DFT results

Formula & Symmetry & Case & Method & Remark & Result & expt. \\
\hline
IrCdSr3O6 & R-3c, #167 & (0001)-plane biaxial strain: +1.6% & r2SCAN & - & max. atomic spin moment ms 0.436 μ_B & - \\
AgPdRb2F6 & Fm-3m, #225 & - & vdW-DF-cx & - & heat of formation -2.2 eV per atom & - \\
zirconium trichloride & P6_3/mcm, #193 & - & LDA & - & average volume per atom 24 Å³ per atom & ZrCl3 (C2/m): volume 40.84 Å³/atom (diffraction) \\
Ba2ZrS4 & I4/mmm & - & LDA & - & min. optical phonon freq. at Γ (imag. as negative) -59.23 cm-1 & - \\
ZnFe5O8 & Cm, #8 & - & PBE+U & - & heat of formation -1.7 eV per atom & - \\
gallium vanadate & Cmmm, #65 & under 10 GPa & PBEsol & - & length of lattice vector a 6.208 Å; lattice parameter b 6.423 Å; unit cell dimension c 2.830 Å; D_calc 5.436 g/cm³; avg. NN distance rNN 1.852 Å; minimum first-shell distance around O 1.825 Å & - \\
tantala & I4/mmm, #139 & under 5 GPa & PBEsol & - & length of lattice vector a 5.228 Å; unit cell dimension c 9.368 Å; D_calc 5.732 g/cm³; avg. NN distance rNN 1.889 Å; minimum first-shell distance around O 1.861 Å; longest O bond length in the first coordination shell 1.910 Å & Ta2O5 (α, orthorhombic (low)) at ambient pressure: density 8.3 g/cm³ \\
Cu2Sc & I4/mmm, #139 & - & r2SCAN & - & average volume per atom 15 Å³ per atom & - \\
α-silicon nitride & - & - & r2SCAN & - & calculated Eg 5.3 eV & optical gap 5.6 eV (powder, diffuse reflectance edge) \\
GaB5N5P & P3m1, #156 & - & GFN1-xTB (tight binding) & - & average volume per atom 10 Å³ per atom & - \\
LiNbO3 & Pm-3m & - & HSE06@PBE & - & calculated smallest direct gap 4.382 eV & LiNbO3 (R3c): smallest direct gap 4.0 eV (single crystal, 298 K, direct transition) \\
Ni8CoFe3 & P2/m, #10 & - & r2SCAN & - & total magnetic moment per atom 1.4 μ_B/atom & - \\
Ni8GdP5 & Pmmn, #59 & - & PBE+U & - & length of lattice vector a 3.606 Å; lattice parameter b 10.43 Å; unit cell dimension c 9.343 Å & - \\
GaAlIn2O6 & R3, #146 & - & PBE & - & min. optical phonon freq. at Γ (imag. as negative) 134.7 cm-1; ε∞ (isotropic average) 4.497; direction-averaged n(0) 2.121 & - \\
Pb4SSeTe2 & C2/m & -0.75% uniaxial strain along [100] & LDA & - & average volume per atom 29 Å³ per atom & - \\
InVCSn & P3m1, #156 & - & PBE & - & total magnetic moment per atom 0.2 μ_B/atom & - \\
ZrTi3N4 & Cmmm & - & LDA & - & density of states within about 0.2 eV of the Fermi energy 0.405 states/eV per atom & - \\
Zn6Cd2S7Se & P3m1, #156 & (0001)-plane biaxial strain: -0.8% & PBEsol & - & average volume per atom 21 Å³ per atom & - \\
face-centered cubic lithium metal & - & +3% biaxial (111) strain at constant perpendicular cell length & MS2 & - & density of states within about 0.2 eV of the Fermi energy 0.481 states/eV per atom; mean Fermi speed 8.271 10⁵ m/s; strain energy 4.039 meV/atom; direction-averaged in-plane stress σip (positive for tension) 0.969 GPa & - \\
yavapaiite-type SnBaP2O8 & - & uniaxially strained by +2.4% along [001], zero transverse strain & r²SCAN+D3(BJ)-ATM & - & effective mass of electrons 0.62 mₑ & - \\
MoO3 & - & sheet & PBE & - & effective mass of electrons 0.66 mₑ & - \\
SnGe2SiO8 & P-1 & +2% biaxial strain in the (001) plane & rigid-ion Morse (force field) & - & strain energy 10.88 meV/atom; direction-averaged in-plane stress σip (positive for tension) 8.528 GPa & - \\
ordered Hg0.25Zn0.75S & Pm, #6 & +3% biaxial (010) strain at constant perpendicular cell length & Stillinger-Weber (force field) & - & strain energy 20.53 meV/atom; direction-averaged in-plane stress σip (positive for tension) 4.863 GPa & - \\
Ga3PAs2 & I-4m2 & - & PET-OMAD-S (machine-learned potential) & - & bulk modulus K 68 GPa & - \\
WNbO4 & P-6m2, #187 & (0001)-plane biaxial strain: +1.5% & r²SCAN+D3(BJ) & - & calculated Eg 0.0 eV & - \\
HfNb2TaC4 & R3m & - & r2SCAN & - & D_calc 10.72 g/cm³; avg. NN distance rNN 2.245 Å; length of lattice vector a 3.191 Å; unit cell dimension c 31.25 Å; average nearest-neighbor distance at the 6-coordinate Ta site 2.237 Å & - \\
rocksalt hafnium mononitride & - & - & PBE & - & bulk modulus K 270 GPa & bulk modulus 260 GPa \\
ZnMnSb2O7 & C2, #5 & +0.8% uniaxial strain parallel to [010] & PBE & - & length of lattice vector a 6.371 Å; lattice parameter b 9.744 Å; unit cell dimension c 5.353 Å; D_calc 4.778 g/cm³; avg. NN distance rNN 1.960 Å; minimum first-shell distance around Sb 1.918 Å & - \\
Sn2CuAg5 & Pm, #6 & - & PBEsol & - & heat of formation 0.0 eV per atom & - \\
Li2Ge5 & P4/mbm, #127 & - & r2SCAN & - & heat of formation 0.0 eV per atom & - \\
Co4Fe3 & R-3m, #166 & - & PBEsol & doubtful: it includes the strain energy of another functional's geometry & heat of formation 0.1 eV per atom & - \\
HfTiMg2O6 & R3, #146 & - & LDA & - & calculated smallest direct gap 3.885 eV & - \\